DFT results

BaNi2Sn2O7 in I4/mmm by HSE06 hybrid DFT (remark: not the ground state) => volume 12.2 A^3/atom
CsCl-type CoSi, +1% uniaxial strain along [001], other dimensions held by HSE06 hybrid DFT => lowest optical phonon frequency at Γ (imaginary shown as negative) 268.3 cm-1
Sn in Pbam by r2SCAN meta-GGA (remark: metallic, and in good metals electrons carry most of the heat; the lattice part leaves out scattering by electrons, so may be too high) => lowest optical phonon frequency at Γ (imaginary shown as negative) 29.54 cm-1, mean phonon thermal conductivity κ_ph at a temperature of 300 K 6.977 W/m·K, mean κ_lat of the monoisotopic crystal at T = 300 K 7.144 W/m·K [lab value: Sn (I41/amd): thermal conductivity 0.64 W/(cm K) (293 K)]
orthorhombic SrPb₃Se₄ in Cmmm by DFT-LDA => volume 28.0 A^3/atom
monoclinic TeSe₂ in C2, +0.8% uniaxial strain along [010] by r2SCAN+D3(BJ) => lowest optical phonon frequency at Γ (imaginary shown as negative) 102.3 cm-1
Al3B2As5 in Imm2, -1.5% biaxial strain in the (100) plane by PET-MAD-S 1.6+D3(BJ) (machine-learned potential) => volume 18.3 A^3/atom
wurtzite BeSe by HSE06+D3(BJ) (remark: doubtful: it includes the strain energy of another functional's geometry) => energy difference ΔE with respect to the zincblende phase 8.18 meV per atom
monoclinic TiMoC in Cm by OFR2 (remark: doubtful: it includes the strain energy of another functional's geometry) => ΔE_f -0.56 eV per atom
orthorhombic Ba₃GeO in Imma by r2SCAN meta-GGA => volume 31.0 A^3/atom
monoclinic Ca₃FeCu₂O₆ in C2/m by MS-B86bl => net spin moment 0.29 Bohr magnetons per atom
LiHS in Ama2, on the lattice of LiHSe by optPBE-vdW (remark: without LO-TO splitting) => ω_max(Γ) 2566 cm-1
orthorhombic Li₂BeS₂ in Ibam by GGA-PBEsol => ε_∞ (isotropic average) 4.824, directionally averaged long-wavelength refractive index 2.196
rhombohedral RuAuF₆ in R3̄ by r2SCAN meta-GGA (remark: not the ground state; without LO-TO splitting) => ω_max(Γ) 599 cm-1
trigonal MgLaCuP₂ in P3m1, on the lattice of MgYCuP2 by HSEsol => calculated E_g (direct) 1.636 eV
tetragonal Mn₄Al₄Si₃Ge in I4mm by HSE06 hybrid DFT => electronic density of states near the Fermi level (within about 0.4 eV) 0.301 states/eV per atom, spin polarisation near the Fermi level -32.94 %, maximum atom-resolved spin moment 3.653 μ_B
HfPtCu2 in P4/mmm by r2SCAN meta-GGA (remark: doubtful) => mean magnitude of the group velocity on the Fermi surface 3.302 10⁵ m/s
rhombohedral YSc₂AlN₄ in R3̄m, at 3 GPa by r2SCAN meta-GGA => volume 11.2 A^3/atom
hexagonal VSe in P6₃/mmc, -2% uniaxial strain along [0001] by r2SCAN-L (remark: not the ground state) => net spin moment 1.36 Bohr magnetons per atom
orthorhombic MgCdAs₄ in P222₁, 2 + 2 superlattice by GGA-PBEsol => Θ_D (elastic) 216.7 K
rhombohedral Mg₆HgO₇ in R3̄m by r2SCAN meta-GGA => calculated density 5.466 g/cm3, average nearest-neighbor distance ⟨d_NN⟩ 2.126 Å, length of lattice vector a 3.015 Å, lattice parameter c 53.06 Å, avg. NN distance at the Hg site (6 neighbors) 2.427 Å
orthorhombic RuW₂C₂N in Amm2 by GGA-PBEsol => ΔE_f -0.09 eV per atom
β-MoSi2 in P6222 by AM05 => volume 13.1 A^3/atom [lab value: MoSi2 (I4/mmm): volume 13.42 Å³/atom (diffraction)]
RaCaSe2 in R-3m by r2SCAN meta-GGA => volume 32.7 A^3/atom
orthorhombic VClBr₃ in Pmn2₁, at 4 GPa by PBEsol+SOC => net spin moment 0.20 Bohr magnetons per atom